Crystal & Space group & Case & experiment & Functional & Remark & Result \\
\hline
C$_4$H$_{12}$P$_{10}$S$_8$ & P$\bar{1}$ & at p = 2 GPa & - & r2SCAN+D3(BJ) & - & lowest zone-center optical phonon frequency (negative if imaginary) 57.84 1/cm \\
SrMgGe4 & P6/mmm & - & - & vdW-DF-cx & doubtful & D(E) averaged from about 0.2 eV below to about 0.2 eV above E$_F$ 0.397 states/eV per atom \\
Ag3AuTe2 & I4132 & - & volume 23.30 Å³/atom (diffraction) & r2SCAN & - & volume 24 Å^3/atom \\
LuScMn$_4$C$_4$ & F222 & +1.2% (001) biaxial strain & - & HSE06 & - & computed band-gap energy 0.0 eV \\
Cs2MnF2Br4 & I4/mmm & on the lattice of Cs2MnF2Cl4 & - & PBEsol & - & average nearest-neighbor distance ⟨d$_{NN}$⟩ 2.456 Å; mean first-shell distance at the Br site 2.417 Å \\
Ge$_2$SnTiO$_6$ & Fm$\bar{3}$m & - & - & PBEsol & - & ΔE$_f$ -1.6 eV/atom \\
CGe$_{13}$Si$_2$ & P3m1 & - & - & PET-OMAD-S (machine-learned potential) & - & C$_{44}$ 37.21 GPa; Poisson's ratio (Hill) 0.256; Vickers hardness (empirical model) 6.401 GPa; v$_L$ (polycrystal) 5.080 km/s; aggregate shear-wave velocity V$_S$ 2.908 km/s; Debye temperature Θ$_D$ from the average sound velocity 348.9 K \\
NbWMo$_2$Co$_{12}$ & P$\bar{6}$m2 & - & - & PET-OMat-S (machine-learned potential) & - & incompressibility 230 GPa \\
Ca$_2$HfS$_4$ & Pbam & - & - & DD-RSH-CAM & - & computed smallest direct gap 2.643 eV \\
Ti$_5$Co$_4$Ag & P4/mmm & - & - & EAM (force field) & doubtful: it relaxed to a cell whose proportions differ from the given one's by over 8% & volume 15 Å^3/atom \\
Mn$_2$RuGa$_3$ & P4/mmm & - & - & PBEsol & doubtful: it relaxed to a cell whose proportions differ from the given one's by over 8% & total magnetic moment per atom 0.0 Bohr magnetons per atom \\
Ga8PAs4Sb3 & R3m & - & - & PET-MAD-S 1.6 (machine-learned potential) & - & volume 25 Å^3/atom \\